hexagonal tungsten mononitride in P-6m2, Nb_W center, 1 out of 18
functional: DFT-PBEsol
length of lattice vector a: 2.853 angstrom
c-axis length: 2.874 angstrom
⟨d⟩ from the doped site to its 6 NNs: 2.199 angstrom
per-atom volume change ΔV/V_0: 0.242 %

Si1 Sn1 in F-43m, As_Sn center, 1 out of 16
functional: DFT-PBEsol
length of lattice vector a: 5.979 angstrom
⟨d⟩ from the doped site to its 4 NNs: 2.489 angstrom
per-atom volume change ΔV/V_0: -0.680 %

C3 Ta3 Ti1 in R3m, Nb_Ta center (site 1 of 3), 1 out of 12
functional: DFT (LDA)
length of lattice vector a: 3.073 angstrom
c-axis length: 29.79 angstrom
⟨d⟩ from the doped site to its 6 NNs: 2.224 angstrom
per-atom volume change ΔV/V_0: 0.074 %

rock-salt chromium monocarbide
functional: DFT-PBE
length of lattice vector a: 4.102 angstrom
observed: a = 4.03 Å (NaCl type)

wurtzite magnesium monoxide in P63mc, Ga_Mg center, 1 out of 18
functional: DFT-PBEsol
length of lattice vector a: 3.297 angstrom
c-axis length: 5.088 angstrom
⟨d⟩ from the doped site to its 4 NNs: 1.913 angstrom
per-atom volume change ΔV/V_0: 1.190 %

titanium digermanide (TiGe2), (010) thin film, ~11 Å thick
functional: DFT-PBEsol
length of lattice vector a: 5.002 angstrom
b-axis lattice constant: 8.727 angstrom
⟨d_NN⟩: 2.594 angstrom
geometric thickness (center to center of the outermost atoms): 9.723 angstrom

F7 Ge1 Tl3 in P4/mbm
functional: DFT-r2SCAN
length of lattice vector a: 7.949 angstrom
c-axis length: 5.941 angstrom
density: 7.245 g/cm³
⟨d_NN⟩: 2.178 angstrom
mean bond length at the Ge site for 6-fold coordination: 1.809 angstrom

Ge5SiN8 in R-3m
functional: DFT-r2SCAN
length of lattice vector a: 5.761 angstrom
c-axis length: 14.09 angstrom

Al1 Ge1 Na1 in P4/nmm, Hf_Na center, doped with 25% hafnium
functional: DFT-PBEsol
length of lattice vector a: 4.146 angstrom
c-axis length: 6.898 angstrom
⟨d⟩ from the doped site to its 13 NNs: 3.189 angstrom
per-atom volume change ΔV/V_0: -6.654 %

Si4 Ti1 Zr1 in F222
functional: DFT-PBEsol
length of lattice vector a: 4.923 angstrom
b-axis lattice constant: 8.419 angstrom
c-axis length: 8.726 angstrom
density: 4.618 g/cm³
⟨d_NN⟩: 2.587 angstrom
minimum nearest-neighbour distance: 2.571 angstrom

dibarium stannate (Ba2SnO4) in I4/mmm
functional: DFT-PBE
length of lattice vector a: 4.224 angstrom
c-axis length: 13.44 angstrom
observed: a = 4.141, c = 13.283 Å (powder)

B3 zinc monoxide, Y_Zn center, 1 out of 16
functional: DFT-PBEsol
length of lattice vector a: 4.601 angstrom
⟨d⟩ from the doped site to its 4 NNs: 2.131 angstrom
per-atom volume change ΔV/V_0: 3.390 %

vanadium(IV) oxide (VO2) in Pnma
functional: DFT-PBEsol
length of lattice vector a: 5.870 angstrom
b-axis lattice constant: 3.796 angstrom
c-axis length: 8.392 angstrom

thortveitite (scandium pyrosilicate), Sb_Si center, 1 out of 6
functional: DFT-PBE
length of lattice vector a: 6.546 angstrom
b-axis lattice constant: 8.778 angstrom
c-axis length: 4.807 angstrom
⟨d⟩ from the doped site to its 4 NNs: 1.979 angstrom
per-atom volume change ΔV/V_0: 3.022 %

Hf2 O8 Si1 Sn1 in I-4m2
functional: DFT-PBEsol
length of lattice vector a: 6.701 angstrom
c-axis length: 6.367 angstrom
density: 7.338 g/cm³
⟨d_NN⟩: 1.839 angstrom
mean bond length at the Sn site for 4-fold coordination: 1.916 angstrom

Y2ScAlN4 in Cm
functional: DFT-PBE
length of lattice vector a: 10.81 angstrom
b-axis lattice constant: 3.240 angstrom
c-axis length: 5.843 angstrom
density: 5.000 g/cm³
⟨d_NN⟩: 2.155 angstrom
mean bond length at the Al site for 6-fold coordination: 2.289 angstrom

Mo1 N1 W1 in I41md, B_N center, doped with 25% boron
functional: DFT-PBEsol
length of lattice vector a: 4.263 angstrom
c-axis length: 7.955 angstrom
⟨d⟩ from the doped site to its 6 NNs: 2.130 angstrom
per-atom volume change ΔV/V_0: 1.631 %

SnC in I-4m2, Bi substituting for Sn, under -1.5% of biaxial strain in the (001) plane, 1 in 16
functional: DFT-PBEsol
length of lattice vector a: 3.502 angstrom
c-axis length: 5.182 angstrom
⟨d⟩ from the doped site to its 4 NNs: 2.307 angstrom
per-atom volume change ΔV/V_0: 1.111 %

α-ThSi2-type LaSi2 in I41/amd, Ga substituting for Si, 1 in 20
functional: DFT-r2SCAN
length of lattice vector a: 4.376 angstrom
c-axis length: 13.74 angstrom
⟨d⟩ from the doped site to its 3 NNs: 2.429 angstrom
per-atom volume change ΔV/V_0: 0.340 %

TiPt3Si3Ge in Pm
functional: DFT-PBEsol
length of lattice vector a: 5.587 angstrom
b-axis lattice constant: 3.569 angstrom
c-axis length: 6.170 angstrom
density: 10.66 g/cm³
⟨d_NN⟩: 2.447 angstrom
lattice angle β of the conventional cell: 90.49 °

Ni3RuSi8 in Pm-3m
functional: DFT-PBEsol
length of lattice vector a: 5.444 angstrom

alpha-cristobalite-like carbon dioxide
functional: DFT-r2SCAN
length of lattice vector a: 4.027 angstrom
c-axis length: 5.579 angstrom
density: 3.231 g/cm³
⟨d_NN⟩: 1.373 angstrom
minimum nearest-neighbour distance: 1.373 angstrom
observed: CO2 (solid, Pa-3): density = 1.54 g/cm³ (194.7 K, initial density of shock-experiment sample)

Ga2 Li4 Pd1 Pt1 in R3m, Ge_Ga center (next to 4 Li, 1 Pd and 3 Pt), 1 out of 8
functional: DFT-PBE
length of lattice vector a: 4.297 angstrom
c-axis length: 21.06 angstrom
⟨d⟩ from the doped site to its 8 NNs: 2.603 angstrom
per-atom volume change ΔV/V_0: -0.169 %

Si3C in R3m
functional: DFT-PBEsol
length of lattice vector a: 3.292 angstrom
c-axis length: 18.05 angstrom
density: 2.830 g/cm³
⟨d_NN⟩: 2.011 angstrom
minimum nearest-neighbour distance: 1.905 angstrom